Task: estimate the r2SCAN+D3(BJ) result for Mg substituting for Ga (site 1 of 3) in AlGaAsSb (#8) (sublattice concentration 1/9).
Answer: calculated widest gap near the Fermi level 0.989 eV and calculated gap between filled and empty levels 0.000 eV

Task: estimate the MS0 result for a neutral interstitial Cu atom in CrBaSeO₆ (#5) (supercell size: 27 atoms) (remark: doubtful).
Answer: calculated widest gap near the Fermi level 0.707 eV and calculated gap between filled and empty levels 0.707 eV

Task: estimate the HSE06 result for Ba substituting for Cs (5-fold site) in Cs3MnO3 (P1) (1 in 12).
Answer: calculated widest gap near the Fermi level 1.982 eV, calculated gap between filled and empty levels 0.600 eV, net spin moment of the cell 1 μB and largest spin moment on one atom 3.344 μB

Q: What does OFR2 give for gurimite (barium orthovanadate)?
A: The calculated widest gap near the Fermi level is 3.862 eV and the calculated gap between filled and empty levels is 3.862 eV.
In the lab, it shows a band gap of 3.8 eV (powder, diffuse reflectance).